Simulation summary

| crystal | symmetry | system | functional | remark | result | lab value |
|---|---|---|---|---|---|---|
| zinc-blende InP | F-43m | - | PBEsol | - | volume 25.3 Å³ per atom | volume = 25.03 Å³/atom (diffraction) |
| rhombohedral Cd2NF (11-20) | R-3m, rhombohedral | film thickness 5.2 Å | PBEsol | - | average nearest-neighbor distance 2.236 Å; film thickness t from the outermost nuclear positions 3.341 Å; closest atom–atom distance 2.148 Å | - |
| rhombohedral CdZrN2 | R-3m, rhombohedral | O-on-N substitution (O_N), 1/14 substitution | PBEsol | - | ΔE_sub -2.07 eV | - |
| monoclinic AlNbN2Br2 | Pm, monoclinic | sheet, 2 layers thick | PET-OMAD-S+D3(BJ) (machine-learned potential) | - | cleaving energy 0.57 J m⁻² | - |
| trigonal Sc5InN6 | P-3m1, trigonal | neutral In-on-Sc antisite defect (In_Sc) (site 3 of 3), 36-site supercell, all Δμ = 0 relative to the elemental phases | LDA | doubtful: it includes the strain energy of another functional's geometry | E_f 4.73 eV | - |
| TiAl3-type Pd3In | I4/mmm | (100) surface, 8.2 Å film | PBE | doubtful: it includes the strain energy of another functional's geometry | γ_surf 1.26 J m⁻² | - |
| Sb4S3SeTe2 | - | neutral vacant Te site (Va_Te) (6-fold site) in a sheet, 20 atoms/cell | HSEsol | doubtful: the k-mesh, or the interpolation on it, may be too coarse | net spin magnetization integrated over the cell 0.500 μB | - |
| cubic AgSe | F-43m, cubic | - | PBEsol | - | N(E) within ~0.2 eV of EF 0.928 states/eV per atom; Fermi-surface average of vF 4.862 10⁵ m/s | - |